Simulation summary

Mg2GeSiO6 in R3
functional: DFT (PBE)
lowest optical phonon frequency at Γ (imaginary shown as negative): 230.5 cm⁻¹

H2CdTiO4 in Pm
functional: DFT (PBEsol)
directionally averaged hole effective mass (harmonic mean): 1.054 m0

η-Cu2In in P63/mmc
functional: DFT (LDA)
density of states within about 0.2 eV of the Fermi energy: 0.204 states/eV per atom

Si6C5Ge in P3m1
functional: rVV10
average volume per atom: 12.8 Å³ per atom

Bi2CoAlO6 in R3
functional: MACE-MPA-0 (machine-learned potential)
G_Hill: 43.23 GPa
polycrystalline Young's modulus (Hill): 112.1 GPa
C11: 198.4 GPa
C12: 103.1 GPa
C13: 34.23 GPa
C33: 131.3 GPa

HfZr2TaO8 in Amm2
functional: DFT (r2SCAN)
average volume per atom: 11.1 Å³ per atom

Ca2TiSiO6 in P4/mmm, +0.5% uniaxial strain parallel to [110]
functional: LAK
average volume per atom: 10.5 Å³ per atom
experiment: unstrained Ca2TiSiO6 (Fm-3m): volume = 10.17 Å³/atom (diffraction)

SnSi3 in P2_1/m
functional: GFN1-xTB (tight binding)
average volume per atom: 23.8 Å³ per atom

Zr2FeCo3 in R-3m
functional: DFT (PBEsol)
density of states within about 0.2 eV of the Fermi energy: 1.091 states/eV per atom
spin polarisation near the Fermi level: -34.16 %
largest local spin magnetic moment μ_spin: 1.965 μ_B

In in R-3m
functional: DFT (PBEsol)
density of states within about 0.4 eV of the Fermi energy: 0.428 states/eV per atom
largest normal-mode wavenumber at the simulation cell's Brillouin-zone center: 137.4 cm⁻¹

Au3Sb in P-6m2
functional: DFT (r2SCAN)
density of states within about 0.2 eV of the Fermi energy: 0.343 states/eV per atom

Ga2AlBN4 in Cm
functional: DFT (LDA)
theoretical minimum vertical band gap: 3.022 eV